Q: What does PBE give for Al2PN (P-4m2, No. 115)?
A: The formation energy is -0.7 eV per atom.

Task: estimate the PBE result for Pt2InSb (P21/m).
Answer: formation energy -0.3 eV per atom

Task: estimate the MACE-MPA-0 (machine-learned potential) result for rocksalt LiH.
Answer: volume 8 Å³ per atom
Measurements on LiH (Fm-3m) find a volume of 8.16 Å³/atom (diffraction).

Task: estimate the PBEsol result for cubic WO3 ((001) in-plane biaxial strain of +1%).
Answer: calculated band gap 0.5 eV
In experiments on unstrained WO3 (P21/c), the band gap is 2.7 eV (indirect).

Q: What does r²SCAN+rVV10 give for HfZrN2 (P4/mmm, No. 123)?
A: The density of states within about 0.2 eV of the Fermi level is 0.295 states/eV per atom and the mean Fermi velocity is 10.64 10⁵ m/s.

Q: What does optB88-vdW give for ZrMoP (P-62m, No. 189) ((0001) in-plane biaxial strain of +1.6%) (remark: doubtful: it includes the strain energy of another functional's geometry)?
A: The energy relative to the unstrained cell is -9.554 meV/atom.

Q: What does SCAN give for B2 RbF?
A: The volume is 19 Å³ per atom.
In the lab, RbF (Fm-3m) shows a volume of 22.43 Å³/atom (diffraction).

Q: What does PBE give for GeSi4 (R3m, No. 160) ((0001) in-plane biaxial strain of -0.75%)?
A: The electron effective mass is 0.26 electron masses.

Q: What does SCAN give for PdFe (R-3m, No. 166)?
A: The magnetic moment is 1.6 μB per atom.
Experimentally, Fe0.5Pd0.5 (alloy, Fm-3m) has a saturation moment per atom of 1.604 μB.

Q: What does PET-OMat-S (machine-learned potential) give for InGaAlAs3 (P3m1)?
A: The volume is 26 Å³ per atom.

Task: estimate the MACE-MPA-0 (machine-learned potential) result for MnP-type PdGe (Pnma).
Answer: volume 16 Å³ per atom
In experiments on it, the volume is 15.75 Å³/atom (diffraction).

Task: estimate the PET-OMat-S (machine-learned potential) result for TiVO4 (Imm2).
Answer: energy relative to the I-4m2 structure -2.44 meV/atom

Q: What does PBEsol give for NiAs-type PtSn (P63/mmc) (-3% uniaxial strain along [11-20])?
A: The density of states within about 0.2 eV of the Fermi level is 0.364 states/eV per atom, the mean Fermi velocity is 9.743 10⁵ m/s, the energy relative to the unstrained cell is 4.556 meV/atom and the uniaxial stress, positive in tension is -2.371 GPa.

Q: What does PBEsol give for BaHgO2 (R-3m, No. 166)?
A: The density is 6.602 g/cm³.

Task: estimate the HSE06@PBE result for β-Sn3N4 (P63/m).
Answer: calculated band gap 1.3 eV
When Sn3N4 (γ, spinel, Fd-3m) is measured, the band gap is 1.55 eV.

Q: What does EAM (force field) give for W2Ta3 (Fmmm, No. 69) (under uniaxial strain of -1% in the [100] direction)?
A: The energy relative to the unstrained cell is 1.106 meV/atom and the uniaxial stress, positive in tension is -2.072 GPa.

Q: What does PET-OMat-S (machine-learned potential) give for Mg5Zn3S7Se (P3m1)?
A: The lowest optical phonon at the zone centre (negative if imaginary) is 29.99 cm⁻¹.

Q: What does PET-OMAD-S (machine-learned potential) give for Mg4HfSnSi2N8 (P1, No. 1)?
A: The formation energy is -1.1 eV per atom.

Q: What does PBEsol give for RbGaCuAs2 (P-4m2) (remark: doubtful)?
A: The density of states within about 0.2 eV of the Fermi level is 0.193 states/eV per atom.

Q: What does Stillinger-Weber (force field) give for HgZn5S6 (Pm, No. 6) (remark: without LO-TO splitting)?
A: The highest zone-center phonon is 466 cm⁻¹.

Task: estimate the PET-OMat-S (machine-learned potential) result for BaSi2 (P6/mmm, No. 191).
Answer: energy relative to the Pnma structure 15.74 meV/atom

Task: estimate the MACE-MPA-0 (machine-learned potential) result for MnRuPtNi9 (P4mm, No. 99).
Answer: volume 12 Å³ per atom

Task: estimate the MACE-MPA-0+D3(BJ) (machine-learned potential) result for AlCu2InO4 (P-3m1) (remark: without LO-TO splitting).
Answer: highest zone-center phonon 732 cm⁻¹

Task: estimate the PBE0@PBE result for Al2CO (P-6m2, No. 187) (at p = 3 GPa).
Answer: calculated smallest direct gap 3.727 eV